Computed values

Mn2NiGaN (space group #123) by vdW-DF-cx -> electronic density of states near the Fermi level (within about 0.2 eV) 0.575 states/eV per atom, spin polarization near the Fermi level -1.56 %, highest spin moment of any atom 1.599 μ_B
Fe4Ni (space group I4/mmm) by PBE -> net spin moment 2.1 μB per atom; vs lab value: Fe0.8Ni0.2 (alloy): saturation moment per atom = 2.22 μB
MgTa2O6 (space group #113) by HSE06@PBE -> calculated bandgap energy 5.0 eV; vs lab value: MgTa2O6 (P42/mnm): band gap = 4.28 eV (absorption edge in optical transmission)
CdCu3O4, two-dimensional structure by RPBE -> calculated bandgap energy 0.0 eV
3R-WS2 by GFN1-xTB (tight binding) -> mean atomic volume 17 Å³ per atom; vs lab value: volume = 17.74 Å³/atom (diffraction)
Ag2Sn3 (space group #164), -3% uniaxial strain along [11-20], other dimensions held by vdW-DF -> electronic density of states near the Fermi level (within about 0.2 eV) 0.433 states/eV per atom
TiSiC2 (space group #186) by PBEsol (remark: doubtful) -> direction-averaged optical dielectric constant 15.13, directionally averaged long-wavelength refractive index 3.889
ordered PbS0.5Se0.5 (space group #156) by PBEsol -> single-crystal elastic constant C44 11.99 GPa
ordered Mg0.25Cd0.75Te (space group #8), +2.4% biaxial strain in the (010) plane by LDA -> calculated Eg (direct) 0.747 eV
VCr3B3C (space group #38) by PW91 -> calculated bandgap energy 0.0 eV
perovskite CsCaF3, +3.38% shear strain between [110] and [001] by PBE -> ε(0) 10
NaCu2VF7 (space group #12) by PBE+U -> highest spin moment of any atom 1.900 μ_B
PtRhCo2 (space group #166) by SCAN -> electronic density of states near the Fermi level (within about 0.2 eV) 1.068 states/eV per atom, mean Fermi velocity ⟨vF⟩ 3.572 10⁵ m/s, spin polarization near the Fermi level -67.79 %, highest spin moment of any atom 2.139 μ_B
tetragonal perovskite SrRuO3 (space group #140), +3% uniaxial strain along [001] by LDA -> net spin moment 0.3 μB per atom; vs lab value: unstrained SrRuO3 (orthorhombic): saturation moment per atom = 0.28 μB (low temperature)
Pb8S2Se3Te3 (space group #25), +2% uniaxial strain along [001] by r2SCAN+rVV10 (remark: doubtful) -> CBM effective mass 1.26 m₀
Sn3V2O8, two-dimensional structure, +2.4% biaxial strain in its plane by PBE -> hole effective mass (harmonic mean over directions) 1.377 m₀, strain energy Es 1.970 meV atom⁻¹, mean in-plane stress (σxx + σyy)/2 (negative in compression) 0.638 N/m
ordered Sn0.5Si0.5Sb (space group #123) by MACE-MPA-0 (machine-learned potential) (remark: without LO-TO splitting) -> highest Γ-point phonon frequency 103 cm⁻¹
InGa3Te2Se2 (space group #156) by PBE+D3(BJ) (remark: doubtful: the gap is so narrow that the bands may be inverted) -> CBM effective mass 0.07 m₀
WSiC2 (space group #156), -3.6% biaxial strain in the (0001) plane, other dimensions held by SevenNet-l3i5 (machine-learned potential) -> strain energy Es 68.36 meV atom⁻¹, avg. in-plane stress (+ = tension) -28.22 GPa
V4TaC5 (space group #139) by MACE-MPA-0 (machine-learned potential) -> single-crystal elastic constant C44 148.6 GPa, Hill-averaged Poisson ratio 0.249, longitudinal sound velocity vl (polycrystalline) 8.661 km s⁻¹, polycrystalline transverse sound velocity 5.004 km s⁻¹, elastic-constant Debye temperature TD 780.1 K
Pb2Si6CGe7 (space group #156) by r²SCAN -> electronic density of states near the Fermi level (within about 0.4 eV) 0.183 states/eV per atom
InAl4Sb5 (space group R3m), at 2 GPa by r²SCAN -> hole effective mass (harmonic mean over directions) 0.215 m₀
La3YO6 (space group #148), -3% biaxial strain in the (0001) plane by LDA (remark: doubtful) -> hole effective mass (harmonic mean over directions) 4.833 m₀
cubic CdZrO3, on the lattice of CaZrO3 by PBEsol -> softest optical mode frequency at q = 0 (negative if unstable) -248.8 cm⁻¹